DFT results

1. ordered W0.5Mo0.5 (space group Cmmm, no. 65): PBE+rVV10L density of states N(E) averaged over approximately EF ± 0.2 eV 0.534 states/eV per atom
2. TaVO5 (space group P21/m), at 1.5 GPa: DFT-PBEsol (remark: doubtful) average electron effective mass 3.76 m₀
3. Si5C7 (space group Amm2, no. 38), at 1.5 gigapascals: DFT (LDA) volume 12.1 Å³ per atom
4. Cu2CdSnO4 (space group P-3m1): MACE-MPA-0 (machine-learned potential) VRH shear modulus G 25.06 GPa, E_VRH 69.35 GPa, c11 130.3 GPa, c12 58.35 GPa, c13 83.01 GPa, c33 235.1 GPa
5. Au2CuIn (space group P4/mmm), +2% biaxial strain in the (001) plane: DFT-PBE lattice strain perpendicular to the (001) planes -3.046 %
6. ordered W0.5Mo0.5Te2 (space group P-6m2, no. 187): r²SCAN+rVV10 VRH shear modulus G 30.89 GPa, E_VRH 73.75 GPa, c11 133.2 GPa, c12 30.48 GPa, c13 11.83 GPa
7. ordered Sn0.125Si0.875C (space group P3m1, no. 156): DFT-PBEsol (remark: without LO-TO splitting) maximum zone-center phonon frequency (no LO-TO splitting) 934 1/cm
8. AsNbSe4, nanosheet: DFT-HSE06 (remark: doubtful) work function Φ 5.25 eV
9. thallium monoselenide (TlSe) (space group I4/mcm, no. 140): DFT-PBE enthalpy of formation -0.25 eV per atom; vs experiment: TlSe (α, I4/mcm): formation enthalpy -61 kJ/mol (298.15 K, electrochemical cell)
10. HfTiV2O8 (space group Cm): DFT-r2SCAN max. atomic spin moment ms 0.713 μ_B
11. silicon carbide (SiC) (space group P3m1, no. 156): Vashishta (force field) volume 10.3 Å³ per atom; vs experiment: SiC (27-layer polytype, R3m): volume 10.34 Å³/atom (diffraction)
12. NiHfGe (space group F-43m, no. 216), using the HfNiSn cell parameters: DFT-PBEsol calculated direct gap Eg,dir 1.243 eV
13. tetragonal tin monoxide, biaxial ε∥ = +3.6%, (001) plane: DFT (LDA) calculated direct gap Eg,dir 1.817 eV; vs experiment: unstrained SnO (P4/nmm): smallest direct gap 2.27 eV
14. MoWNbSi6 (space group Fmm2, no. 42), biaxial ε∥ = +2.4%, (001) plane: DFT-PBE volume 14.6 Å³ per atom
15. NiCoSi4 (space group Imma, no. 74): DFT-PBEsol (remark: doubtful: it includes the strain energy of another functional's geometry) enthalpy of formation -0.55 eV per atom
16. beta′-ZnAg (space group Pm-3m, no. 221): DFT-PBEsol c44 66.56 GPa, Poisson's ratio (Voigt–Reuss–Hill average) 0.399; vs experiment: C44 54.8 GPa (ultrasonic pulse-echo data of Matsuo 1980)